Simulation summary

Ag₂PSe₃ (#148)
functional: DFT-HSE06
computed least direct gap: 1.51 eV

inverse perovskite PbBa₃O
functional: DFT-PBE
formation energy: -1.39 eV/atom

KSrP (F-43m)
functional: DFT-r2SCAN
density: 2.58 g/cm³
cohesive energy: 2.85 eV/atom

stishovite (SiO₂) (#136)
functional: DFT-r2SCAN
bulk modulus: 310 GPa
observed: bulk modulus 294 GPa (polycrystal, synchrotron X-ray P-V-T)

Os₂NaP₂ (#139), compare: mixture
functional: DFT (LDA)
volume in LDA: 15.10 Å³ per atom
formation energy in LDA: -0.373 eV per atom

BaHgCrF4 (Cccm)
functional: r²SCAN+U
formation energy: -2.81 eV/atom

AgNaTe (#62)
functional: DFT-r2SCAN
volume: 25.2 Å³/atom

Tl₂CO₃ (#12)
functional: DFT-HSE06
computed band gap: 3.82 eV

Mn7O8 (Fm-3m)
functional: r²SCAN+U
largest atomic moment: 4.24 μB
magnetisation: 0.21 T
lead of parallel spins over the best other order: -53 meV per magnetic atom

LaPt2Al3 (C2/m)
functional: DFT (LDA)
magnetic moment: 0.00 μB/atom

Co₂YB₆ (#12)
functional: DFT-PBE
formation energy: -0.47 eV/atom

2H-CoBaO₃ (#194)
functional: DFT-PBE
formation energy: -1.83 eV/atom